crystal  space group  system  method  remark  work function [eV]  observed
SSe<sub>5</sub>Sn<sub>2</sub>V  Cm  sheet, 2 ML  r2SCAN+rVV10  doubtful  5.88  -
GePtSiTi (010) surface  Pmc2<sub>1</sub>  6.5 Å thick  DFT-PBE  -  4.75  -
CuO<sub>2</sub>Sn  P4mm  sheet, 3 ML  DFT-PBEsol  doubtful  5.04  -
antimony telluride (Sb<sub>2</sub>Te<sub>3</sub>)  -  neutral Sb<sub>Te</sub> (3-fold site) in a sheet, biaxial strain ε<sub>∥</sub> = -2%, cell size 45 atoms  DFT-PBE  -  4.88  -
rock-salt TiN  Fm-3m  (001) surface, 6.3 Å film  DFT-PBEsol  -  2.96  TiN (Fm-3m): work function 3.74 eV (approximate value)
Cr<sub>2</sub>O<sub>6</sub>V (001) surface  P4<sub>2</sub>/mnm  8.6 Å thick  RPBE  -  4.26  -
epsilon-Au<sub>3</sub>In (001) surface  -  10.2 Å thick  DFT (LDA)  -  4.98  -
ZrVC2  R-3m  (10-10) surface, 5.4 Å film  DFT-PBE  -  3.52  -
Ag<sub>2</sub>CuSn (100) surface  Pmn2<sub>1</sub>  9.2 Å thick  DFT-PBEsol  -  4.52  -
vanadium dioxide (VO<sub>2</sub>)  -  (100) film, about 11 Å thick, with sulfur in place of the outermost oxygen  DFT (LDA)  -  5.80  -
ZrTe5  Cmcm  sheet, 2 layers  rev-vdW-DF2  -  4.62  -
SrGe2  -  (11-20) film, about 8 Å thick  DFT-PBE  -  3.56  -
GaS<sub>8</sub>V<sub>4</sub> (001) surface  F-43m  14.4 Å thick  DFT-r2SCAN  doubtful  5.24  -
WMoSi4  I41/amd  (001) surface, 7.8 Å film  DFT-r2SCAN  -  4.57  -
GaGeMn (001) surface  P4/nmm  5.9 Å thick  DFT-PBE  -  4.73  -
GeMoSi (100) surface  Pmn2<sub>1</sub>  6.7 Å thick  DFT (LDA)  -  4.85  -
N<sub>4</sub>NbTi<sub>2</sub>Zr (11-20) surface  R3m  7.7 Å thick  DFT-PBEsol  -  3.19  -
GeSiW (001) surface  Cmcm  11.6 Å thick  DFT-r2SCAN  -  4.40  -
fluorite-type nickel disilicide (110) surface  -  11.5 Å thick  DFT-PBE  -  4.61  NiSi2 (Fm-3m): work function 5.03 eV
HfTe2  P-3m1  sheet, 1 layer  PBE+D3(BJ)  -  4.70  -
hcp ruthenium (0001) surface  P6<sub>3</sub>/mmc  8.6 Å thick  DFT-PBE  -  5.02  work function 5.4 eV ((0001) face)
strontium disilicide (SrSi<sub>2</sub>)  -  (001) film, about 8 Å thick, with gallium in place of the outermost silicon  AM05  -  2.78  -
niobium diselenide (NbSe<sub>2</sub>)  P6<sub>3</sub>/mmc  sheet, 1 monolayer  DFT (LDA)  -  5.19  -
ω-zirconium (0001) surface  -  5.2 Å thick  DFT-r2SCAN  -  3.75  Zr (α, P63/mmc): work function 4.05 eV